NaNGeO in R3m
functional: LDA
volume: 16.2 A^3/atom

B2 AgLi
functional: r2SCAN
volume: 15.5 A^3/atom
experiment: volume 15.90 Å³/atom (diffraction)

Heusler AlNi2Nb
functional: LDA
volume: 12.6 A^3/atom

NaCl-type CaSe
functional: PBEsol
volume: 25.3 A^3/atom

AlSc2N3 in I4/mmm
functional: PBEsol
volume: 10.4 A^3/atom

pyrite-type OsS2 in Pa-3
functional: PBE
volume: 15.1 A^3/atom
experiment: volume 14.79 Å³/atom (diffraction)

AlBP2 in P3m1, biaxial ε_∥ = -0.5%, (11-20) plane
functional: PET-OMat-S (machine-learned potential)
volume: 16.0 A^3/atom

Rh3Ag in Pm-3m
functional: PBE
volume: 15.0 A^3/atom

hcp Re in P63/mmc, -2.4% biaxial strain in the (0001) plane
functional: PET-OMAD-S (machine-learned potential)
volume: 14.2 A^3/atom
experiment: unstrained Re (P63/mmc): volume 14.71 Å³/atom (diffraction)

w-AlN
functional: PBEsol
volume: 10.5 A^3/atom
experiment: volume 10.43 Å³/atom (diffraction)

Na2IBr in P4/mmm
functional: PBEsol
volume: 29.8 A^3/atom

α-Sn in Fd-3m, at p = 4 GPa
functional: PET-OMat-S (machine-learned potential)
volume: 33.6 A^3/atom
experiment: Sn (Fd-3m) at ambient pressure: volume 34.19 Å³/atom (diffraction)

cubic SrCsCl3
functional: MACE-MPA-0+D3(BJ) (machine-learned potential)
volume: 36.2 A^3/atom

α-quartz SiO2 in P3121
functional: LDA
volume: 12.2 A^3/atom
experiment: volume 12.56 Å³/atom (298 K, diffraction)

SrMg2Sb2 in C2/m
functional: PBEsol
volume: 29.7 A^3/atom
experiment: SrMg2Sb2 (P-3m1): volume 29.96 Å³/atom (diffraction)

NbTiCN in P4/mmm
functional: r²SCAN+D3(BJ)
volume: 10.3 A^3/atom

3C-SiC
functional: optB88-vdW
volume: 10.5 A^3/atom
experiment: volume 10.35 Å³/atom (diffraction)

ZrS in P4/nmm
functional: GFN1-xTB (tight binding)
volume: 20.1 A^3/atom
experiment: volume 19.88 Å³/atom (diffraction)

rock-salt RbBr in Fm-3m, at 4.5 GPa
functional: PBEsol
volume: 33.0 A^3/atom
experiment: RbBr (Fm-3m) at ambient pressure: volume 40.65 Å³/atom (diffraction)

face-centered cubic Pd
functional: LDA
volume: 14.2 A^3/atom
experiment: volume 14.75 Å³/atom (diffraction)

TaAlC2 in R-3m
functional: r2SCAN
volume: 10.4 A^3/atom

B2 RuTi in Pm-3m
functional: r2SCAN
volume: 14.4 A^3/atom
experiment: volume 14.42 Å³/atom (diffraction)

Ru2LaSi2 in I4/mmm
functional: PET-OMAD-S (machine-learned potential)
volume: 17.4 A^3/atom

AgAlO2 in P63/mmc
functional: PBE
volume: 11.5 A^3/atom
experiment: volume 11.09 Å³/atom (diffraction)

MgAgAs in F-43m
functional: PBEsol
volume: 19.8 A^3/atom
experiment: volume 20.25 Å³/atom (diffraction)

zinc-blende BeS in F-43m
functional: PBE
volume: 14.5 A^3/atom

β-CsCl
functional: LDA
volume: 38.0 A^3/atom
experiment: volume 43.24 Å³/atom (diffraction)

SrHgO2 in R-3m, +1.5% biaxial strain in the (0001) plane
functional: PBEsol
volume: 20.3 A^3/atom
experiment: unstrained SrHgO2 (P3221): volume 20.14 Å³/atom (diffraction)

SnPdAuGa in P3m1
functional: PBEsol
volume: 19.2 A^3/atom

CsCl-type TlY
functional: PET-OMAD-S (machine-learned potential)
volume: 26.0 A^3/atom
experiment: volume 26.39 Å³/atom (diffraction)

InBPSb in R3m, biaxial ε_∥ = +3%, (0001) plane
functional: PET-OMat-S (machine-learned potential)
volume: 23.4 A^3/atom

GaBP2 in P-4m2, biaxial ε_∥ = -1%, (001) plane
functional: rSCAN
volume: 15.6 A^3/atom